DFT results

Q: What does LDA give for zinc-blende GaSb [F-43m]?
A: The mean atomic volume is 27.8 A^3/atom.

Task: estimate the LDA result for CdMg2O8Zn5 [Cm] (+1% biaxial strain in the (001) plane, other dimensions held).
Answer: orientationally averaged effective hole mass (harmonic average) 0.786 m0, strain energy 2.271 meV atom⁻¹ and ⟨σ_∥⟩ (tension positive) 2.981 GPa

Q: What does PBE give for AsGa2In4P5 [Pm] (+2% biaxial strain in the (100) plane)?
A: The unit-cell edge length a is 5.731 Å, the b-axis length is 4.207 Å, the c lattice constant is 12.66 Å, the density is 4.506 g/cm^3, the mean nearest-neighbor separation is 2.500 Å and the shortest In nearest-neighbour distance is 2.568 Å.

Task: estimate the HSE06@PBE result for Ga4P3As [Cm].
Answer: calculated smallest direct gap 2.201 eV

Task: estimate the LDA result for InSbSe3 [R3m] (-1.5% biaxial strain in the (0001) plane).
Answer: mean atomic volume 24.5 A^3/atom

Q: What does r2SCAN give for Ge4Si4Ti3Zr [C2] (+1% uniaxial strain along [001])?
A: The mean atomic volume is 15.7 A^3/atom.

Task: estimate the PBEsol result for BaO6PbTi2 [Pm] (-0.5% biaxial strain in the (001) plane).
Answer: orientationally averaged effective hole mass (harmonic average) 0.605 m0, strain energy 0.673 meV atom⁻¹ and ⟨σ_∥⟩ (tension positive) -1.458 GPa

Task: estimate the PET-OMat-S (machine-learned potential) result for BNbC2 [P63mc].
Answer: mean atomic volume 10.6 A^3/atom

Task: estimate the MACE-MPA-0 (machine-learned potential) result for Cu2SSe [P3m1].
Answer: isotropic shear modulus μ (Hill approximation) 16.87 GPa, E_VRH 46.65 GPa, C11 84.91 GPa, C12 57.05 GPa, C13 49.93 GPa and C33 116.1 GPa

Task: estimate the PET-OMat-S (machine-learned potential) result for C2Mg2MnNi4Rh [I4/mmm] (remark: not the ground state; without LO-TO splitting).
Answer: highest-frequency Γ mode without LO–TO splitting 777 cm-1

Q: What does LDA give for FeLa2P2Se [P-6m2]?
A: The near-Fermi-level density of states (DOS, window half-width ≈ 0.2 eV) is 0.635 states/eV per atom, the spin polarization ratio near the Fermi energy is -99.76 % and the maximum local spin moment is 3.423 Bohr magnetons.

Q: What does PBE give for GeO8SiSn2 [I-4]?
A: The average electron effective mass is 0.19 m0.

Task: estimate the PBEsol result for ordered Ge2.5Si0.5N4 [R-3m] (+3% biaxial strain in the (0001) plane).
Answer: mean atomic volume 10.2 A^3/atom

Task: estimate the LDA result for HgSSeTe2Zn3 [Cm].
Answer: orientationally averaged effective hole mass (harmonic average) 0.125 m0

Q: What does PBEsol give for In3GaP3As [Pmm2] (+2.4% biaxial strain in the (001) plane)?
A: The unit-cell edge length a is 4.203 Å, the b-axis length is 8.437 Å, the c lattice constant is 5.657 Å, the density is 4.817 g/cm^3, the mean nearest-neighbor separation is 2.489 Å and the shortest In nearest-neighbour distance is 2.548 Å.

Q: What does LDA give for NiSi8Ti3 [Pm-3m]?
A: The lowest zone-center optical phonon frequency (negative if imaginary) is -71.78 cm-1.

Task: estimate the PET-OMAD-S (machine-learned potential) result for zinc-blende GaN (+1% biaxial strain in the (110) plane).
Answer: strain energy 2.650 meV atom⁻¹ and ⟨σ_∥⟩ (tension positive) 3.706 GPa

Task: estimate the PBE result for Ga2PtZn [P-3m1].
Answer: near-Fermi-level density of states (DOS, window half-width ≈ 0.2 eV) 0.460 states/eV per atom, Fermi-surface average of v_F 8.267 10⁵ m/s, C11 78.31 GPa, C12 79.93 GPa, C13 67.04 GPa and C33 172.6 GPa

Q: What does PET-MAD-S 1.6 (machine-learned potential) give for ordered K0.5Na0.5I [R-3m] (+3% biaxial strain in the (0001) plane)?
A: The strain energy is 4.805 meV atom⁻¹ and the ⟨σ_∥⟩ (tension positive) is 0.654 GPa.

Task: estimate the r²SCAN+rVV10 result for GaSe [P63/mmc] (remark: doubtful: it includes the strain energy of another functional's geometry).
Answer: relative energy E_rel (reference: R3m structure) 286.1 meV atom⁻¹

Task: estimate the r2SCAN result for ordered Si0.5Ge0.125Sn0.375 [P2].
Answer: unit-cell edge length a 5.863 Å, b-axis length 5.919 Å, c lattice constant 5.876 Å, density 4.406 g/cm^3, mean nearest-neighbor separation 2.487 Å and lattice parameter β (conventional cell) 90.35 deg

Task: estimate the MACE-MPA-0 (machine-learned potential) result for LaO6Ti2Y [P4/mmm] (remark: without LO-TO splitting).
Answer: highest-frequency Γ mode without LO–TO splitting 638 cm-1

Q: What does PBEsol give for AsGaIn2P2 [Imm2]?
A: The formation energy is -0.25 eV/atom.

Q: What does PBE give for TiCrO2 [P-3m1]?
A: The Fermi-surface average of v_F is 1.980 10⁵ m/s.

Task: estimate the WC result for Zn3S2Se [Cm] (-2.4% uniaxial strain along [100], other dimensions held).
Answer: calculated smallest direct gap 1.734 eV

Task: estimate the WC result for BaO3Ti [C222_1] (+1% uniaxial strain along [001]).
Answer: average electron effective mass 0.84 m0
Experiment gives BaO3Ti (P4mm) an electron mass of 6.5 m_e (n-type).

Task: estimate the r2SCAN result for FeNbO6Pb2 [P4/mmm] (+1.6% biaxial strain in the (001) plane).
Answer: unit-cell edge length a 4.050 Å, c lattice constant 7.973 Å, density 8.369 g/cm^3, mean nearest-neighbor separation 2.133 Å, shortest Fe nearest-neighbour distance 2.025 Å and longest center-to-vertex distance in the Fe coordination polyhedron 2.031 Å
As measured, unstrained PbNb0.5Fe0.5O3 (alloy, rhombohedral perovskite, R3m) has a density of 8.47 g/cm³ (ceramic, 298 K, X-ray density, X-ray diffraction).

Q: What does PET-OMat-S (machine-learned potential) give for NbWSi4 [Amm2] (+0.75% biaxial strain in the (010) plane)?
A: The strain energy is 1.424 meV atom⁻¹ and the ⟨σ_∥⟩ (tension positive) is 2.114 GPa.

Task: estimate the PET-OMAD-S (machine-learned potential) result for rock-salt AsY [Fm-3m].
Answer: mean atomic volume 23.8 A^3/atom
In the lab, it shows a volume of 24.21 Å³/atom (diffraction).

Q: What does PBE give for Cu5Mg2 [I4/mmm] (+1.5% biaxial strain in the (001) plane)?
A: The calculated band gap is 0.00 eV.

Task: estimate the PBEsol result for InN5Sc2Y2 [R3m] (-1.5% uniaxial strain along [0001]).
Answer: calculated smallest direct gap 1.182 eV

Task: estimate the HSE06 result for anatase HfO2.
Answer: calculated band gap 6.05 eV
Experimentally, HfO2 (phase not stated) has a band gap of 5.5 eV (approximate).